Ca9Sn3N2 [P-3m1] by r2SCAN → max. atomic moment 0.02 Bohr magnetons, J_s 0.03 T
Sr4TiMo3O12 (strontium titanium molybdenum oxide) [P4/mmm] by r2SCAN → max. atomic moment 0.73 Bohr magnetons, J_s 0.00 T, abs(P(E_F)) 0.00 %
Sr3LaAgMn2O9 [I4mm] by r2SCAN+U → max. atomic moment 2.57 Bohr magnetons, J_s 0.00 T, abs(P(E_F)) 0.00 %, FM stabilisation energy against the most favourable competing order -16 meV per magnetic atom
Co-Ni-Cu compound Co4Ni3Cu [I4/mmm] by r2SCAN → max. atomic moment 1.99 Bohr magnetons, J_s 1.29 T, abs(P(E_F)) 67 %, FM stabilisation energy against the most favourable competing order 100 meV per magnetic atom
Co7As [P-6m2] by r2SCAN → max. atomic moment 1.92 Bohr magnetons, J_s 1.58 T, abs(P(E_F)) 59 %, FM stabilisation energy against the most favourable competing order 123 meV per magnetic atom
W-Co compound WCo2 [I4/mmm] by r2SCAN → max. atomic moment 1.35 Bohr magnetons, J_s 0.00 T, abs(P(E_F)) 0.00 %, FM stabilisation energy against the most favourable competing order -53 meV per magnetic atom
Ni2(TeO3)F2 [Pnma] by r2SCAN+U → max. atomic moment 1.72 Bohr magnetons, J_s 0.00 T, FM stabilisation energy against the most favourable competing order -11 meV per magnetic atom
Sr2MnWO6 [P21/c] by r2SCAN → max. atomic moment 4.12 Bohr magnetons, J_s 0.00 T, FM stabilisation energy against the most favourable competing order -21 meV per magnetic atom; vs experimental value: ordered moment 4.54 μB (for Mn, 2.4 K, neutron powder diffraction)